How well do first-principles methods describe C9H8N2O (P-1)?

Volume. Calculations give 8.905 Å³/atom with r2SCAN+D3(BJ), 9.133 Å³/atom with HSE06+D3(BJ), 9.03 Å³/atom with r2SCAN+rVV10 and 8.88 Å³/atom with rVV10. In the lab it is 9.43 Å³/atom (293 K, diffraction).